Simulation summary

lead selenide, 2D sheet, biaxial strain ε∥ = -1%; DFT-HSE06; calculated Eg 1.61 eV
LaBiAl2O6 (P-3m1); DFT-PBEsol; calculated Eg 2.13 eV
SnPbS2 (R-3m); DFT-PBE; calculated Eg 0.00 eV [experimental value: SnPbS2 (Pnma): optical gap = 1.05 eV]
Al3B5N8 (Amm2), under 2 GPa; PBEsol+D3(BJ); calculated Eg 2.65 eV
W4S3Se2Te3 (Pm); r2SCAN+rVV10; calculated Eg 0.00 eV
TiSn2S5Se (P3m1), under uniaxial strain of +1.5% in the [0001] direction; PBE+D3(BJ) (remark: doubtful: the gap is so narrow that the bands may be crossed or inverted); calculated Eg 0.04 eV
Na2CdSe2 (Ibam), lattice parameters set to Na2ZnSe2 values; PBE0@PBE; calculated Eg 3.04 eV
lead(II) oxide, 2D sheet; HSE03; calculated Eg 3.16 eV
WMnP2Br2 (P-6m2), lattice parameters set to WMoP2Br2 values; rev-vdW-DF2; calculated Eg 0.00 eV
SrCaF4 (R-3m), biaxially strained by +3% in the (0001) plane; DFT-PBEsol; calculated Eg 6.70 eV
MnP-type nickel monosilicide, under uniaxial strain of +1% in the [010] direction; WC; calculated Eg 0.00 eV [experimental value: unstrained NiSi (Pnma): band gap = 0 eV (metallic, no gap)]
CuPt-ordered InGaSb2 (R3m), biaxially strained by +1% in the (0001) plane; revTPSS (remark: doubtful: so small a gap may close between the k-points); calculated Eg 0.04 eV [experimental value: unstrained Ga0.5In0.5Sb (alloy, F-43m): band gap = 0.34 eV]
SnGeSe2 (Pmc2_1), ε = +2% along [100], all other strain components zero; HSE06@PBE; calculated Eg 1.13 eV
Ru6Ir (P-3m1), biaxially strained by +1.6% in the (10-10) plane; DFT-PBE; calculated Eg 0.00 eV
Sr2Ag5Zn5 (P6mm), biaxially strained by +1% in the (0001) plane; PW91; calculated Eg 0.00 eV
Zn3In2S6 (P3m1), biaxially strained by +2.4% in the (0001) plane; PBE+D3; calculated Eg 0.39 eV [experimental value: unstrained Zn3In2S6 (P3m1): band gap = 2.74 eV (powder, diffuse reflectance)]